- UCa4O5 (space group R-3m): r2SCAN+U atomic volume 14.2 Å^3/atom
- P8S19 (space group R3): r2SCAN+D4 energy relative to competing phases 173 meV/atom
- LaLiRb2Br6 (space group Fm-3m): r2SCAN+rVV10 atomic volume 34.3 Å^3/atom
- AlMg2Si2N5 (space group Cc), nonmagnetic calculation: r²SCAN E_f -1.40 eV atom⁻¹
- La2Pt2Sb (space group Cmmm): r²SCAN E_f -1.27 eV atom⁻¹
- IrRhB2 (space group P-6m2): r²SCAN E_f -0.25 eV atom⁻¹
- CoAs2O6 (space group P-31m), double counting: following, kelvin: 600: PBEsol+DMFT at 600 K magnetic-ion contribution to the states at the poorer edge of that gap 19 %
- ordered Cs0.5Li0.5F (space group Cmcm): r²SCAN atomic volume 17.4 Å^3/atom [measured: Cs0.5Li0.5F (C2/c): volume = 17.88 Å³/atom (diffraction)]
- NbO2I (space group Pnma): HSE06+D3 atomic volume 18.5 Å^3/atom
- Al3VHf2 (space group P6_3/mmc), nonmagnetic calculation: r²SCAN theoretical band gap 0.00 eV
- BeTaSi (space group P6_3/mmc): r²SCAN E_f -0.29 eV atom⁻¹
- CuRb3O3 (space group P-62m): r²SCAN E_f -1.11 eV atom⁻¹
- PbB2O3F2 (space group P2_1): r2SCAN+rVV10 atomic volume 10.0 Å^3/atom
- MnCoF6 (space group C2): PBE+U maximum on-site magnetic moment 3.23 μ_B, μ_0M_s 0.00 T, magnetic energy difference ΔE = E_other − E_FM (lowest-energy other order) -63 meV per magnetic atom
- LuRb2Cl5 (space group C2/m): GGA-PBE atomic volume 32.5 Å^3/atom
- GaCuNiLi (space group F-43m): r²SCAN B_0 118 GPa
- PbS (space group Pnma): r2SCAN+rVV10 E_f -0.66 eV atom⁻¹ [measured: PbS (Fm-3m): formation enthalpy = -100.4 kJ/mol (298 K)]
- Ta2CaSr3O9 (space group P-3m1): r2SCANh theoretical band gap 4.76 eV
- BiSb3Te6 (space group R3m): r2SCAN+rVV10 B_0 31 GPa [measured: BiSb3Te6 (alloy, R-3m): bulk modulus = 39 GPa (ultrasonic pulse-echo)]
- Lu2O2(SO4) (space group C2/c): r2SCAN+rVV10 E_f -2.96 eV atom⁻¹
- Bi7Sr2Na (space group Cmmm): r²SCAN density 8.56 g/cc, energy relative to competing phases 61 meV/atom, cohesive energy E_c 2.50 eV atom⁻¹, density of states at the Fermi level 0.45 per eV per atom
- Ga5ZnHf2 (space group P4/mmm): GGA-PBE density 9.40 g/cc, energy relative to competing phases 15 meV/atom, cohesive energy E_c 3.74 eV atom⁻¹, density of states at the Fermi level 0.30 per eV per atom
- Lu2YbTe4 (space group Cmmm): r2SCAN+rVV10 E_f -1.55 eV atom⁻¹
- AuAgBr4 (space group I4/mcm): HSE theoretical band gap 1.38 eV
- WCrZnO7 (space group P2_1): r²SCAN theoretical smallest direct band-gap energy E_g,dir 2.84 eV
- Na4TlCl5 (space group C2/m): r2SCAN+rVV10 Tl s character of the valence band edge 34 %
- VNiO3 (space group Cmcm): r2SCAN+U atomic volume 13.7 Å^3/atom
- Bi2Ba4O (space group I4mm): r²SCAN E_f -1.71 eV atom⁻¹
- Rb2Te (space group Pbcm): HSE theoretical band gap 2.44 eV [measured: Rb2Te (phase not stated): band gap = 3.3 eV]
- BaLiF3 (space group Pm-3m): PBE0 magnetic moment per atom 0.00 Bohr magnetons per atom
- Mn2Ni2Sr4O11 (space group R-3m): r²SCAN E_f -2.27 eV atom⁻¹
- Cs2Te (space group Pnma): r²SCAN ε_elec from r2SCAN 3.79